First-principles data

formula & space group & case & method & remark & result & observed \\
\hline
hexagonal YGaInP3 & No. 186 & - & r²SCAN+rVV10 & - & electron effective mass m* 0.12 m_0 & - \\
chalcopyrite copper aluminium disulphide & - & -1.5% biaxial strain parallel to (110) & GGA-PBEsol & without LO-TO splitting & highest Γ-point phonon frequency 445 cm⁻¹ & unstrained CuAlS2 (I-42d): highest zone-centre phonon 446 cm⁻¹ (single crystal, 300 K, Raman scattering) \\
orthorhombic Al2BAs2Sb & No. 44 & - & GGA-PBEsol & - & lowest zone-centre optic mode frequency (negative when imaginary) 90.80 cm⁻¹; ε_∞ (isotropic average) 11.39; direction-averaged lattice contribution to the thermal conductivity at room temperature 51.32 W/m·K; κ_l,avg (300 K, no isotope scattering) 52.46 W/m·K; n_avg (long-wavelength limit, mean over directions) 3.375 & - \\
Ti2MoNi & Fm-3m & on the lattice of Ti2MoAl & LAK & - & average DOS within approximately ±0.2 eV of the Fermi level 0.454 states/eV per atom; average Fermi velocity 3.650 10⁵ m/s; spin polarization P close to the Fermi level 37.81 %; highest spin moment of any atom 0.674 Bohr magnetons & - \\
tetragonal ZnTiZr & No. 107 & - & MS-B86bl & - & volume 18 Å3/atom & - \\
cubic GaInMn6C2 & No. 225 & - & HSE & - & average DOS within approximately ±0.4 eV of the Fermi level 0.179 states/eV per atom; spin polarization P close to the Fermi level 22.14 %; highest spin moment of any atom 3.882 Bohr magnetons; excess enthalpy over a mechanical mixture of Pm-3m Mn3InC and Pm-3m Mn3GaC 1.411 meV atom⁻¹ & - \\
tetragonal MoWZr2 & No. 99 & - & GGA-PBEsol & doubtful & average Fermi velocity 3.961 10⁵ m/s & - \\
Cd2Sn2NAs3 & C2 & - & GGA-PBEsol & - & lowest zone-centre optic mode frequency (negative when imaginary) 45.63 cm⁻¹ & - \\
rhombohedral ZrNbCN & No. 160 & - & PET-OMat-S (machine-learned potential) & - & volume 12 Å3/atom & - \\
tetragonal Ti2ZrHfAs2 & No. 107 & - & MACE-MPA-0 (machine-learned potential) & - & isotropic shear modulus μ (Hill approximation) 79.21 GPa; Young's modulus (Voigt–Reuss–Hill average) 204.0 GPa; C11 214.7 GPa; C12 132.7 GPa; C13 114.2 GPa; C33 299.3 GPa & - \\
cubic Be4Se3O & No. 215 & - & LDA & - & volume 14 Å3/atom & - \\
BaAlGaO4 & Cc & - & AM05 & - & volume 15 Å3/atom & - \\
Rb2VI3F & Immm & - & PET-OMat-S (machine-learned potential) & - & isotropic shear modulus μ (Hill approximation) 6.67 GPa; Young's modulus (Voigt–Reuss–Hill average) 17.88 GPa; Hill-averaged Poisson ratio 0.340; longitudinal sound velocity v_l (polycrystalline) 2.582 km s⁻¹; transverse elastic wave velocity in the polycrystal 1.271 km s⁻¹; θ_D from the mean sound velocity 129.0 K & - \\
tetragonal CuPtW & No. 129 & (110) biaxial strain, ε_∥ = +2%, ε_⊥ = 0 & r²SCAN & - & average DOS within approximately ±0.2 eV of the Fermi level 0.451 states/eV per atom; E_strained − E_unstrained 16.67 meV atom⁻¹; average in-plane stress (tensile positive) 8.812 GPa & - \\
CuPt-ordered GaAlAs2 & R3m & - & GGA-PBEsol & without LO-TO splitting & highest Γ-point phonon frequency 358 cm⁻¹ & - \\
orthorhombic NiPtIrHf & No. 47 & - & GGA-PBEsol & - & formation energy from the elements -0.8 eV per atom & - \\